Calculated properties

In the lab, NbLaO4 (C2/c) shows a volume of 13.95 Å³/atom (diffraction). At the r²SCAN level, scheelite NbLaO4 shows a volume of 14.1 Å³/atom. According to HSE, monoclinic RhTeS2 [C2/m] (+2.4% biaxial strain in the (001) plane) has a volume of 21.7 Å³/atom.